First-principles data

MgAl2HfO6 (P-3m1) by B3PW91 -> computed E_g (direct) 4.053 eV, median ħω of optical transitions 12.88 eV
CO2 (P42/mnm), at 1 GPa by HISS -> computed E_g (direct) 9.950 eV, harmonic mean of the directional hole effective masses 2.694 mₑ
monoclinic C2H4N2S2 (P2_1/c), at 1 GPa by evGW@r2SCAN -> computed E_g (direct) 4.611 eV
hexagonal FeS (P6_3/mmc) by HSEsol (remark: doubtful: a missing or small moment may come from starting with too little spin, or none) -> computed E_g (direct) 0.654 eV; vs experiment: FeS (P-62c): band gap 0.1 eV (p-type)
rhombohedral Zr3TiS6Se2 (R-3m) by r2SCAN -> computed E_g (direct) 0.161 eV
monoclinic AlAgMgSe3 (Cm) by r2SCANh -> computed E_g (direct) 2.002 eV
monoclinic AlScHgSe2Te2 (C2) by PBE0-1/3 -> computed E_g (direct) 3.113 eV
Ba3WO6 (Fm-3m), at 10 GPa by r2SCAN -> computed E_g (direct) 3.141 eV
B-Ta2O5 (C2/c), -2% biaxial strain in the (100) plane by evGW@r2SCAN -> computed E_g (direct) 5.418 eV; vs experiment: unstrained Ta2O5 (Amm2): band gap 4.0 eV (powder, diffuse reflectance)
hexagonal BN, +1.5% uniaxial strain along [1-100] by GW (G₀W₀@PBE) -> computed E_g (direct) 5.050 eV; vs experiment: BN (hexagonal (layered), P63/mmc): smallest direct gap 6.42 eV (film, 300 K, photocurrent excitation spectroscopy)
orthorhombic PbCsBr3 (Pnma) by HSE06@PBE -> computed E_g (direct) 3.792 eV
monoclinic BiLuBa2O6 (C2/m) by sX-LDA -> computed E_g (direct) 3.510 eV